Computed values

1. rubidium potassium zinc fluoride (RbKZnF4) (I4mm, #107): r²SCAN volume 16.0 Å³/atom
2. calcium rhodium platinum germanide (Ca2Rh3PtGe4) (P-4m2, #115): r²SCAN volume 17.9 Å³/atom
3. Rb2CuHCl6 (I4/mmm, #139): r2SCAN+rVV10 volume 24.1 Å³/atom
4. Ni2VGe (P4/mmm): r²SCAN volume 12.1 Å³/atom
5. Mn-Ru-Zn compound MnRu2Zn (P4/mmm, #123): r²SCAN volume 13.3 Å³/atom
6. Cs(H2SeO3)(HSeO3) (P1, #1): r²SCAN volume 14.3 Å³/atom
7. C6H6BClO2 (P21/c, #14): r2SCAN+rVV10 volume 10.9 Å³/atom [expt.: volume = 11.86 Å³/atom (133 K, diffraction)]
8. zinc chromium iridium oxide (ZnCrIrO6) (P42nm, #102): r²SCAN volume 10.2 Å³/atom
9. Ti2Fe3Al (P63/mmc): r²SCAN volume 13.5 Å³/atom
10. lithium iron fluoride (LiFeF4) (C2/c, #15): r2SCAN+U volume 13.5 Å³/atom
11. vanadium manganese boride (VMnB) (P-62m, #189): r²SCAN volume 9.4 Å³/atom
12. Ba5AgZn4 (P4/mmm): r²SCAN volume 34.1 Å³/atom
13. Ag2BiZnF8 (P2/m): r²SCAN volume 14.1 Å³/atom
14. Sr2YCu2CoO7 (Fmmm): r2SCAN+U volume 12.9 Å³/atom [expt.: Sr2YCu2CoO7 (Ima2): volume = 12.93 Å³/atom (diffraction)]
15. La-Co-Pd compound La3CoPd (P21/c, #14): r²SCAN volume 26.4 Å³/atom
16. Sr2AuO2Cl (R-3m, #166): r²SCAN volume 22.2 Å³/atom